Computed values

[AM05] rock-salt LaTe (space group Fm-3m): volume per atom = 32.7 Å^3/atom; vs lab value: volume = 33.22 Å³/atom (diffraction)
[vdW-DF2] iron(III) selenite (space group P6₃/m): volume per atom = 15.4 Å^3/atom; vs lab value: volume = 14.04 Å³/atom (293 K, diffraction)
[PBE0] antimony selenide iodide (space group Pnma), structure relaxed with r2SCAN+rVV10: theoretical smallest valence-to-conduction band separation at the same k-point = 2.66 eV
[revTPSS] Ni3Sn-type Mg₀.₇₅Cd₀.₂₅: volume per atom = 21.3 Å^3/atom
[PBE+D3] Sn₂K₂S₅ (space group C2/c): E_form = -0.83 eV/atom
[optB86b-vdW] Pd₃Gd (space group Pm-3m): spin moment of gadolinium = 6.93 Bohr magnetons
[RPBE] orthorhombic Ag₈SiS₆ (remark: it relaxed far from the starting structure): E_form = -0.18 eV/atom
[r²SCAN] cubic ZrO2 (space group Fm-3m): highest Γ phonon frequency (with NAC) = 665 1/cm, LO phonon frequency at Γ = 665 1/cm; vs lab value: zone-centre LO phonon = 680 cm⁻¹ (fluorite)